Q: What does DFT-PBEsol give for calcium titanate [P4mm, no. 99]?
A: The low-frequency dielectric constant is 48.9.
When CaTiO3 (Pnma) is measured, the static permittivity is 167.7 (ceramic, 298 K, at 1 MHz).

Q: What does rev-vdW-DF2 give for LaYO3 [P3m1] (-3.6% biaxial strain in the (0001) plane, other dimensions held)?
A: The strain energy per atom is 48.22 meV atom⁻¹ and the mean in-plane stress σ_∥ (positive = tensile) is -15.33 GPa.

Task: estimate the DFT-HSE06 result for AlInSb2 [P3m1, no. 156] (+2% uniaxial strain parallel to [11-20]).
Answer: theoretical smallest direct gap 0.798 eV

Q: What does HSE06@PBE give for Al3GaN4 [Pm, no. 6] (+2% isotropic strain within the (010) plane)?
A: The theoretical band gap is 4.48 eV.
In the lab, Al0.75Ga0.25N (alloy, wurtzite, P63mc) shows a band gap of 5.25 eV (film, 300 K, deep-UV photoluminescence).

Task: estimate the SevenNet-l3i5 (machine-learned potential) result for Ba2O6ScTa [P4/mmm, no. 123].
Answer: single-crystal elastic constant C44 82.80 GPa, Voigt-Reuss-Hill Poisson ratio ν_VRH 0.241, isotropic aggregate V_P 6.137 km s⁻¹, transverse elastic wave velocity in the polycrystal 3.583 km s⁻¹ and Debye temperature from elastic constants 485.6 K

Task: estimate the PET-OMat-S (machine-learned potential) result for C2Hf3In2Sr3 [P-4m2, no. 115] (remark: without LO-TO splitting).
Answer: highest-frequency Γ mode without LO–TO splitting 588 cm⁻¹

Task: estimate the rigid-ion Morse (force field) result for Ba3ZrTi2O9 [Cmmm] (-0.8% uniaxial strain along [100]).
Answer: V/N 13.4 Å^3/atom

Q: What does PBE+D4 give for KLiSe [P4/nmm, no. 129]?
A: The V/N is 24.1 Å^3/atom.
In experiments on it, the volume is 24.62 Å³/atom (diffraction).

Task: estimate the DFT-PBE result for ZrTiH4 [C2/m].
Answer: V/N 8.3 Å^3/atom

Q: What does DFT-PBEsol give for F4FeKNa [Amm2, no. 38]?
A: The formation energy from the elements is -2.33 eV/atom.

Task: estimate the DFT-r2SCAN result for monoclinic Ga2S3 [Cc].
Answer: theoretical smallest direct gap 2.328 eV
Measurements on it find a band gap of 3.2 eV.

Task: estimate the PET-OMat-S (machine-learned potential) result for InNi2Sb [P4/mmm, no. 123].
Answer: single-crystal elastic constant C44 11.80 GPa, Voigt-Reuss-Hill Poisson ratio ν_VRH 0.449, isotropic aggregate V_P 3.639 km s⁻¹, transverse elastic wave velocity in the polycrystal 1.107 km s⁻¹ and Debye temperature from elastic constants 148.1 K